Simulation summary

Within HSE06, AlV2 in Cmcm (P = 6 GPa) (remark: without LO-TO splitting) is found to have a maximum zone-center phonon frequency (no LO-TO splitting) of 410 cm^-1.
Within LDA, C2KPdRb in P3m1 (remark: without LO-TO splitting) is found to have a maximum zone-center phonon frequency (no LO-TO splitting) of 1861 cm^-1. Measurements on C2KPdRb (alloy, P-3m1) find a highest zone-centre phonon of 1842 cm⁻¹ (Raman).
Al2CaS4 in I422 was studied in PBEsol (remark: without LO-TO splitting), where its maximum zone-center phonon frequency (no LO-TO splitting) equals 510 cm^-1.
Within MACE-MPA-0 (machine-learned potential), Ag2PbBr4 in C2/m (+1.5% biaxial strain in the (010) plane, other dimensions held) (remark: without LO-TO splitting) is found to have a maximum zone-center phonon frequency (no LO-TO splitting) of 149 cm^-1.
Within HSE06, hcp Ru in P63/mmc (+3% uniaxial strain along [11-20]) (remark: without LO-TO splitting) is found to have a maximum zone-center phonon frequency (no LO-TO splitting) of 261 cm^-1.
Within r²SCAN, As2Ba3N8O6P4 in P-1 (under uniaxial strain of -2.4% in the [001] direction) (remark: without LO-TO splitting) is found to have a maximum zone-center phonon frequency (no LO-TO splitting) of 1180 cm^-1.
Within MACE-MPA-0 (machine-learned potential), La2PSb in P4/mmm (remark: without LO-TO splitting) is found to have a maximum zone-center phonon frequency (no LO-TO splitting) of 153 cm^-1.
In4AlSb5 in I-4 was studied in PET-MAD-S 1.6 (machine-learned potential) (remark: without LO-TO splitting), where its maximum zone-center phonon frequency (no LO-TO splitting) equals 292 cm^-1.
Within r²SCAN, SeZn (P = 1 GPa) (remark: without LO-TO splitting) is found to have a maximum zone-center phonon frequency (no LO-TO splitting) of 210 cm^-1. In experiments on SeZn (zinc blende, F-43m) at ambient pressure, the highest zone-centre phonon is 205 cm⁻¹ (powder, 300 K, Raman scattering).
CsNaPdH2 in I4mm was studied in PBEsol (remark: without LO-TO splitting), where its maximum zone-center phonon frequency (no LO-TO splitting) equals 1764 cm^-1.
AgAu2In2Ni in C2 ((010) biaxial strain, ε = +1%) was studied in PBEsol (remark: without LO-TO splitting), where its maximum zone-center phonon frequency (no LO-TO splitting) equals 227 cm^-1.
Within PBEsol, K3Rb3S2Se3Te in R3 (under uniaxial strain of +0.75% in the [1-100] direction) (remark: without LO-TO splitting) is found to have a maximum zone-center phonon frequency (no LO-TO splitting) of 357 cm^-1.
Within rVV10+SOC, Ba2HfS2Se2 in I4/mmm ((001) biaxial strain, ε = -1.2%) (remark: without LO-TO splitting) is found to have a maximum zone-center phonon frequency (no LO-TO splitting) of 366 cm^-1.
Within PBEsol, AgKO4Zn3 in Cm ((010) in-plane biaxial strain of +2.4%, no out-of-plane cell relaxation) (remark: without LO-TO splitting) is found to have a maximum zone-center phonon frequency (no LO-TO splitting) of 546 cm^-1.
Within PET-MAD-S 1.6+D3(BJ) (machine-learned potential), At4La4OSe3 in Cm (remark: without LO-TO splitting) is found to have a maximum zone-center phonon frequency (no LO-TO splitting) of 351 cm^-1.
Within MACE-MPA-0 (machine-learned potential), La2TiNbGe2 in P-4m2 (+1% biaxial strain in the (001) plane) (remark: without LO-TO splitting) is found to have a maximum zone-center phonon frequency (no LO-TO splitting) of 192 cm^-1.